Simulation summary

crystal; space group; case; functional; remark; result; expt.
ZrMoSe4 (zirconium molybdenum selenide); #187; at p = 6 GPa; DFT (LDA); -; DOS(EF) 0.287 states/eV per atom; -
CoNiGe4; R-3m; -1% uniaxial strain along [0001]; DFT (LDA); -; atomic volume 14.3 A^3/atom; -
ordered Ge1.5Si1.5N4; #174; (0001) biaxial strain, ε∥ = +3%, ε⊥ = 0; PET-OMAD-S (machine-learned potential); -; "E(ε) − E(0) 30.23 meV per atom; average of the two in-plane principal stresses (tension taken as positive) 13.44 GPa"; -
CuSn2SbF8; P4mm; -; hybrid DFT (HSE06); -; calculated direct band gap 3.801 eV; -
tetragonal GeO2; -; biaxial ε∥ = -1%, (001) plane; DFT (PBEsol); -; "lowest ω_opt(Γ) (< 0 if imaginary) 148.2 cm-1; average ε∞ 4.366; zero-frequency electronic refractive index (directional average) 2.090"; "unstrained GeO2 (P42/mnm): electronic permittivity = 4.4 (along c); unstrained GeO2 (tetragonal, rutile, P42/mnm): refractive index = 2.05"
rock-salt LaSe; -; -; DFT (PBEsol); -; atomic volume 27.3 A^3/atom; volume = 27.60 Å³/atom (diffraction)
scheelite SrWO4; I41/a; +3.6% uniaxial strain along [001]; DFT (PBE); -; CBM effective mass 3.00 m_0; -
CdZnTe2; P3m1; -; Stillinger-Weber (force field); -; atomic volume 31.0 A^3/atom; -
LiGaO2; P63/mmc; -; DFT (PBE); -; formation energy per atom -1.78 eV atom⁻¹; -
Na3AsS3; #161; -; PBE0; -; calculated direct band gap 4.011 eV; -
SrCuO2 (strontium copper oxide); #63; -; DFT (LDA); -; DOS near EF (about ±0.2 eV) 0.166 states/eV per atom; -
Pb2CuO2Cl2; #139; lattice parameters set to Ca2CuO2Cl2 values; DFT (LDA); -; DOS near EF (about ±0.2 eV) 0.146 states/eV per atom; -
SnSi7C8; P3m1; +6.75% shear strain between [11-20] and [0001]; HSE06@PBE; -; calculated band gap 1.34 eV; -
ZnSnN2 (zinc tin nitride); #156; -; DFT (PBEsol); -; "crystal density 6.510 g/cc; average nearest-neighbour interatomic distance 2.039 Å; lattice parameter a 3.381 Å; cell parameter along the c axis 5.464 Å; mean distance between the Sn site and its first-shell neighbors 2.022 Å"; -
SnSe (tin selenide); -; freestanding sheet, biaxial in-plane strain ε = -1%; GLLB-SC; doubtful; direction-averaged hole mass mh (harmonic mean) 0.103 m_0; -
Tl6CoO4 (thallium cobalt oxide); #137; -; DFT (r2SCAN); -; highest spin moment of any atom 2.590 μB; -